Simulation summary

ordered Sn0.5Si0.5C in P3m1, no. 156, (0001)-plane biaxial strain: -2.25% by MACE-MPA-0 (machine-learned potential) => ΔE vs. the undeformed cell 14.08 meV/atom, mean biaxial stress (tension positive) -7.470 GPa
TiFePt3Ni3 in P-4m2, no. 115 by MACE-MPA-0 (machine-learned potential) => Voigt–Reuss–Hill shear modulus 98.02 GPa, E_VRH 256.3 GPa, single-crystal elastic constant C11 314.3 GPa, single-crystal elastic constant C12 175.0 GPa, single-crystal elastic constant C13 173.2 GPa, single-crystal elastic constant C33 323.8 GPa
Ta3S2 in Aem2, no. 39 by CHGNet 0.3.0 (machine-learned potential) => mean atomic volume 18.4 Å³ per atom; vs observed: volume = 18.05 Å³/atom (diffraction)
NbTa2 in P-3m1, no. 164 by PBEsol => frequency of the lowest Γ-point optical mode (negative values denote imaginary frequencies) -67.60 1/cm
TiTaN in Cmmm, no. 65, [100]–[001] shear strain: +3.6% by PBE => density of states N(E) averaged over approximately E_F ± 0.2 eV 0.555 states/eV per atom, ΔE vs. the undeformed cell 7.269 meV/atom, shearing stress 4.954 GPa
spinel silicon nitride, +1% (001) biaxial strain, out-of-plane dimension fixed by PBE => low-frequency dielectric constant 13.2; vs observed: unstrained Si3N4 (amorphous): static permittivity = 7.5 (298 K)
orthorhombic copper(II) selenide, [001] axis strained uniaxially by +0.75% by PBE => mean atomic volume 20.4 Å³ per atom; vs observed: unstrained CuSe (P63/mmc): volume = 19.31 Å³/atom (diffraction)
vacancy-ordered double perovskite Rb2SnBr6 in Fm-3m by r²SCAN => calculated minimum direct energy gap 1.683 eV
BaFe2PAs in I4mm, no. 107 by PBEsol => density of states N(E) averaged over approximately E_F ± 0.2 eV 0.563 states/eV per atom
nickel oxide in P42/mmc, no. 131, [100] axis strained uniaxially by -2% by LDA (remark: without LO-TO splitting) => maximum zone-center phonon frequency (no LO-TO splitting) 693 1/cm; vs observed: unstrained NiO (R-3m): highest zone-centre phonon = 398.6 cm⁻¹ (295 K, infrared reflectivity)
NiHfO3 in R-3, no. 148, spin-restricted by PBE => calculated bandgap 0.00 eV
ordered Sc0.5In0.5N in Cm, no. 8 by r²SCAN => average electron effective mass 0.53 m0
ordered Sn0.25Ge0.75S0.5Se0.5 in Imm2, no. 44 by PW91 (remark: doubtful: it includes the strain energy of another functional's geometry) => E_form -0.26 eV/atom
MgZn3O4 in P3m1, -1% biaxial strain in the (0001) plane by HSE06@PBE => calculated minimum direct energy gap 2.994 eV; vs observed: Mg0.25Zn0.75O (alloy, wurtzite, P63mc): band gap = 3.8 eV (film, 300 K, optical absorption)
cubic zinc sulfide, [001] axis strained by +1.6%, remaining dimensions unchanged by PBE (remark: without LO-TO splitting) => maximum zone-center phonon frequency (no LO-TO splitting) 253 1/cm; vs observed: unstrained ZnS (F-43m): highest zone-centre phonon = 277 cm⁻¹ (Raman scattering at room temperature)
Na6LiAgS4 in C2/m, no. 12 by PBEsol => E_form -0.96 eV/atom
ordered VSe0.5S0.5 in C2/m, no. 12 by PET-MAD-S 1.6 (machine-learned potential) => E_form -0.84 eV/atom
InAlTe2 in R-3m, -1.2% uniaxial strain along [11-20] by PBE => average transverse strain 0.436 %
CuZn4O5 in R3m, no. 160 by PBE => E_form -1.22 eV/atom
L10 NiPt in P4/mmm by WC => net magnetization 0.48 μB per atom; vs observed: NiPt (disordered, Fm-3m): saturation moment per atom = 0.25 μB (disordered, vibrating sample magnetometer)
LiCuO in C2/c, no. 15, at 2.5 GPa by rev-vdW-DF2 => calculated bandgap 0.22 eV
BaAgAs in P63/mmc, no. 194, [0001] axis strained uniaxially by +1.5% by PBE => average transverse strain -0.245 %
Co2PdPtCu4 in P4mm, no. 99, (001)-plane biaxial strain: -0.75% by MACE-MPA-0 (machine-learned potential) => mean atomic volume 12.7 Å³ per atom
WZ aluminum arsenide, [0001]–[11-20] shear strain: +4.5% by LDA => frequency of the lowest Γ-point optical mode (negative values denote imaginary frequencies) 67.52 1/cm, average high-frequency dielectric constant 9.533; vs observed: unstrained AlAs (zinc-blende, F-43m): electronic permittivity = 8.2